Compound & Space group & System & Functional & Remark & Result & measured \\
\hline
Hf$_2$NbCrC$_4$ (hafnium niobium chromium carbide) & #166 & - & r2SCAN meta-GGA & - & modulus of elasticity in shear 192 GPa; Young's modulus of elasticity 458 GPa & - \\
Cr$_2$(OH)$_3$Cl$_3$ & #8 & - & r²SCAN+U & - & E(lowest non-altermagnetic order) − E(lowest altermagnetic order) -6.9 meV per magnetic atom & - \\
RhAu$_3$Sb$_2$ (rhodium gold antimonide) & #11 & - & r²SCAN+rVV10 & - & E$_{form}$ -0.20 eV/atom & - \\
Ti$_2$MnFeRuCu & #129 & - & r2SCAN meta-GGA & the magnetic order is undecided & net magnetic moment μ 0.05 Bohr magnetons per atom & - \\
NbNi2P2 & P-3m1 & - & r²SCAN+rVV10 & - & D$_{calc}$ 6.76 g/cm3; atomization energy per atom 5.50 eV/atom; density of states at the Fermi level 0.602 per eV per atom & - \\
MgBeSe$_2$ (magnesium beryllium selenide) & #129 & - & r²SCAN+rVV10 & - & net magnetic moment μ 0.00 Bohr magnetons per atom & - \\
α-quartz SiO2 & P3221 & - & derived from diffusion Monte Carlo on cohesion (with LDA's fixed nodes) and from the RPA on formation and cohesion (on r²SCAN's orbitals) & - & RPA underbinding in the cohesive energy 0.33 eV/atom & - \\
BaMg$_2$Te$_3$ (barium magnesium telluride) & #12 & - & r2SCAN meta-GGA & - & net magnetic moment μ 0.00 Bohr magnetons per atom & - \\
Nb2Ni3P4 & Pnma & - & r²SCAN+rVV10 & - & E$_{form}$ -0.82 eV/atom & - \\
MnZrSe$_3$ (manganese zirconium selenide) & #163 & - & r²SCAN+rVV10 & - & V/N 23.5 Å³ per atom & - \\
Nb2O5 & C2 & - & r2SCAN meta-GGA & - & V/N 11.3 Å³ per atom & Nb2O5 (C2/c): volume 11.91 Å³/atom (diffraction) \\
Sb(TeO$_3$)Cl & #155 & - & diffusion Monte Carlo on cohesion (with LDA's fixed nodes, against r²SCAN) & - & cohesive energy correction ΔE$_{coh}$ from diffusion quantum Monte Carlo -0.12 eV/atom & - \\
MnCoNi$_2$Ge$_2$ (manganese cobalt nickel germanide) & #164 & - & r2SCAN meta-GGA & - & theoretical electronic band gap 0.00 eV & - \\
Sr$_3$La$_2$As$_4$ (strontium lanthanum arsenide) & #11 & - & r2SCAN meta-GGA & - & E$_{form}$ -1.53 eV/atom & - \\
TbZrVO6 & C2/c & - & r2SCAN meta-GGA & - & D$_{calc}$ 6.24 g/cm3; ΔE vs. competing phases 73 meV/atom & - \\
FFeMoO4 & C2/c, monoclinic & - & r2SCAN meta-GGA & - & maximal altermagnetic spin-splitting energy 0.33 eV; average altermagnetic spin splitting 0.070 eV; E(lowest non-altermagnetic order) − E(lowest altermagnetic order) 4.2 meV per magnetic atom & - \\
PbMg$_2$O$_4$ (lead magnesium oxide) & #227 & - & r2SCAN meta-GGA & - & V/N 11.9 Å³ per atom & - \\
LiZn$_2$ScS$_4$ (lithium zinc scandium sulfide) & #164 & - & HSE06 hybrid DFT & - & theoretical electronic band gap 2.64 eV & - \\
Au4ZrO4 & I-4m2 & - & r2SCAN meta-GGA & - & D$_{calc}$ 11.30 g/cm3; ΔE vs. competing phases 251 meV/atom; atomization energy per atom 4.47 eV/atom & - \\
Sc$_2$VN$_3$ (scandium vanadium nitride) & #164 & double counting: fixed, bands: pbesol, kelvin: 600 & PBEsol+DMFT at 600 K with a fixed double counting, paramagnetic & - & DMFT bandgap E$_g$ in the PM phase 0.0 eV; DFT+DMFT mass enhancement factor 1.75; DMFT Sommerfeld coefficient C$_{el}$/T per formula unit 7.0 mJ/(mol K²); largest long-lived local moment along one axis in paramagnetic DMFT 0.66 μ_B; highest DMFT-calculated instantaneous local moment along the quantization axis 1.87 μ_B & - \\
PaIr$_3$B$_2$ (protactinium iridium boride) & #191 & - & DFT (PBEsol) & - & E$_{form}$ -0.65 eV/atom & - \\
Fe$_3$Ni$_2$Si$_3$ (iron nickel silicide) & #193 & - & r2SCAN meta-GGA & - & modulus of elasticity in shear 86 GPa; Young's modulus of elasticity 224 GPa & - \\
MnCu2 & I4/mmm & - & OFR2 & - & V/N 12.2 Å³ per atom & - \\
CrC3O6 & P-1 & - & the learned potential PET-OMATPES, at its own relaxed structure and not DFT's & - & volume after relaxation with a machine learning potential 10.71 Å³ per atom; formation energy ΔE$_f$ with structures relaxed and evaluated by a machine-learned interatomic potential -1.435 eV/atom; MLIP energy above competing phases (MLIP-relaxed structures) 45 meV/atom & - \\
CuCrO(AsO$_4$) & #15 & - & r2SCAN meta-GGA & - & V/N 11.2 Å³ per atom & - \\
ordered Ga$_{0.75}$Al$_{0.25}$N & #31 & - & HSE06 hybrid DFT & - & E$_{form}$ -0.80 eV/atom & - \\
InVO$_4$ (indium vanadium oxide) & #29 & - & r²SCANh & - & net magnetic moment μ 0.00 Bohr magnetons per atom & - \\
Y3ScP4 & R-3m & - & r²SCANh & - & E$_{form}$ -1.84 eV/atom & - \\
Cd$_3$Be$_2$O$_5$ (cadmium beryllium oxide) & #36 & - & r2SCAN meta-GGA & - & net magnetic moment μ 0.00 Bohr magnetons per atom & - \\
TiW & Fd-3m & (110) surface & r²SCAN+rVV10 & - & surface energy 2.82 J/m² & - \\
ZnTiN$_2$ (zinc titanium nitride) & #26 & spin polarization neglected & r2SCAN meta-GGA & - & theoretical minimum vertical gap between the valence and conduction bands 2.85 eV & - \\
K$_5$NaHg$_3$PbSn$_2$ & #40 & - & r²SCAN+rVV10 & - & D$_{calc}$ 4.95 g/cm3; ΔE vs. competing phases 25 meV/atom; atomization energy per atom 1.78 eV/atom; density of states at the Fermi level 0.02 per eV per atom & - \\